Compound; Symmetry; Case; Method; Cell volume per atom [Å³/atom]; experimental value
hexagonal VB₂; -; -; r²SCAN+rVV10; 7.7; volume = 7.93 Å³/atom (295 K, diffraction)
GaMg; P6̄m2; -; WC; 19.4; GaMg (I41/a): volume = 19.16 Å³/atom (diffraction)
NbS; Cmcm; -; HSE12; 15.2; NbS (P-6m2): volume = 15.55 Å³/atom (diffraction)
Au₂TiHf; P4mm; biaxially strained by -0.75% in the (001) plane; LDA; 17.0; -
Cs2OsO2F4; C2/m; -2.4% uniaxial strain along [001]; OFR2; 17.9; -
In₂AuPd₅; I4/mmm; -; PET-OMAD-S (machine-learned potential); 15.9; -
Sn₂Ag₂Ba; I4/mmm; -; r²SCAN+SOC; 27.0; volume = 26.26 Å³/atom (diffraction)
Tl₂Se; P3̄m1; -; r²SCAN-L; 34.3; -
Ru2CuPtO8; Immm; -1% biaxial strain in the (100) plane; PET-OMat-S (machine-learned potential); 10.6; -
YMgCa₂; P4mm; -; PET-OMAD-S (machine-learned potential); 33.0; -
TaMo₂TiSi₄; Pmm2; -; r²SCAN; 14.8; -
AlGaHgTe₂SSe; P1; -; r²SCAN; 28.7; -
CuPd₂Zn; Fm3̄m; -; HISS+SOC; 13.7; -
HgMg₂O₃; R3̄m; -; HSE06; 11.8; -
HfCaN₂; R3̄m; -; PBEsol; 12.7; -
Al₄NSb₃; I4̄2m; -; HSE06; 22.7; -
PdAu; Pmmn; -; vdW-DF3-opt1; 16.0; -
ZnMoNbTi; P4mm; uniaxial [001] strain of -3%; rVV10; 16.2; -
Pt₄La₄IBr₃; Cm; -; PET-OMat-S+D3(BJ) (machine-learned potential); 29.8; -
Al₂ZnAgCa; Imm2; -; AM05; 19.4; -
NiPd₃Mn₄; P4/mmm; -; HISS; 15.1; -
B4P2AsSb; Amm2; at 5 GPa; PET-OMat-S (machine-learned potential); 13.4; -
Zn₄MgS₄Te; P1; -; LDA; 20.9; -
KRbBr₂F₂; Cmcm; biaxially strained by +1.5% in the (100) plane; PET-MAD-S 1.6+D3(BJ) (machine-learned potential); 25.4; -